Calculated properties

compound  space group  system  theory  remark  mean atomic volume [Å³/atom]  observed
Ir₂MoMg  P4/mmm  -  GGA-PBEsol  -  14.8  -
chalcopyrite SnCdSb₂  -  -2.4% biaxial strain in the (100) plane  PET-MAD-S 1.6+D3(BJ) (machine-learned potential)  -  33.5  -
FeMn₂Si  F-43m  -  GGA-PBEsol  not the ground state; doubtful  10.6  -
MgCdSi2P4  I-4  +1.2% biaxial strain in the (001) plane  GGA-PBEsol  -  21.0  -
LiLa2TaS4O2  P1  -  GGA-PBEsol  -  19.5  -
K₂H₂Se  C2/c  -  PBEsol+SOC  -  22.1  -
Ni₂InCa₂  Immm  -  LDA  -  19.3  -
BiAlO₃  C2/m  +1% biaxial strain in the (001) plane  LDA  -  11.9  -
RhSrGe₃  I4mm  -  GGA-PBEsol  -  19.7  -
Ga₅N₃As₂  R3m  -  GGA-PBEsol  -  15.4  -
ZnAuCuGeTe₄  I-4  -  r²SCAN  -  28.6  -
CaSiGeO5  C2/c  -  r2SCAN+rVV10  -  10.7  -
SnCdCu₂S₂Se₂  Fmm2  -  GGA-PBEsol  -  22.3  -
Au₃Ti₂Mg  P4/mmm  -  EAM (force field)  doubtful: it relaxed to a cell whose proportions differ from the given one's by over 8%  18.3  -
Bi3SbSe2Te4  R3m  -1.5% uniaxial strain along [1-100]  rVV10  -  33.2  -
wurtzite AlSb  P63mc  -2.25% biaxial strain in the (0001) plane  LDA  -  27.5  unstrained AlSb (F-43m): volume = 28.86 Å³/atom (diffraction)
YMoO3  Pnma  +2.4% uniaxial strain along [001]  HSE06  not the ground state  12.3  -
BiLiSSe  R3m  -  r²SCAN  -  22.9  -
NiAlSn  F-43m  -  r2SCAN+rVV10  -  16.9  -
Au₃Nb₂  Fmmm  -  HISS  -  17.3  -
cubic perovskite AlYO₃  -  -  r²SCAN  -  10.0  AlYO3 (P63/mmc): volume = 12.34 Å³/atom (diffraction)
AsOF  P-1  at 4 GPa  PBEsol+D3  -  12.8  -
In₂NaI₂Cl  C2/c  -  PET-OMat-S (machine-learned potential)  -  35.7  -
VPd3  Pm-3m  +2.4% biaxial strain in the (111) plane  SCAN+rVV10  not the ground state  14.7  unstrained VPd3 (I4/mmm): volume = 14.34 Å³/atom (diffraction)
Sr2SnSiGe  Pm  -  HSE06  -  27.9  -
HgAgAsO₄  I-4  -  r²SCAN  -  16.9  -
Al₂SrC₂  P-3m1  -  WC  -  14.2  -
Ca2AuO2Br  R-3m  -4.5% biaxial strain in the (0001) plane  LDA  -  17.6  -
AgTi₃N  P6₃/mmc  -  PET-OMat-S (machine-learned potential)  -  14.4  -
AlPdCa  P4/nmm  -  LDA  -  20.2  -
K3Sc3Te5Se  Cm  -  HSE06  -  31.5  -
SnWTa₂Te₈  P3m1  -  r2SCAN+rVV10  -  28.1  -